Simulation summary

compound & symmetry & system & measured & method & remark & volume [Å³ per atom] \\
\hline
Cs4TiGeCl12 & #166 & P = 8 GPa & - & SevenNet-0 (machine-learned potential) & - & 23.7 \\
MgCo7O8 & P3m1 & - & - & SevenNet-0 (machine-learned potential) & not the ground state & 12.2 \\
AlB2N2P & #8 & - & - & r2SCAN+rVV10 & - & 13.3 \\
NiCuAl2 & #10 & under biaxial strain of +1% in the (001) plane & - & PET-OMat-S (machine-learned potential) & - & 13.1 \\
HfPtS4 & #10 & under biaxial strain of +2% in the (100) plane & - & PBE+D3(BJ) & - & 20.2 \\
Pd3Ni3GeSi2 & #174 & under biaxial strain of +0.8% in the (0001) plane & - & PET-OMat-S (machine-learned potential) & - & 13.1 \\
Al2NP & #187 & P = 2 GPa & - & PET-MAD-S 1.6+D3(BJ) (machine-learned potential) & - & 15.8 \\
W2O3Se3 & #35 & - & - & r2SCAN+D3(BJ)-ATM & - & 26.2 \\
2H-GaP & - & - & GaP (F-43m): volume = 20.24 Å³/atom (diffraction) & DFT-PBEsol & - & 20.1 \\
κ-carbide Fe3AlC & - & - & - & DFT-PBE & - & 10.6 \\
InGaO3 & #148 & +0.5% [1-100] uniaxial strain & unstrained InGaO3 (P63/mmc): volume = 11.42 Å³/atom (diffraction) & DFT-PBEsol & - & 11.2 \\
Ge3Si3N8 & P-6 & -0.5% uniaxial strain along [0001] & - & DFT-PBEsol & - & 11.3 \\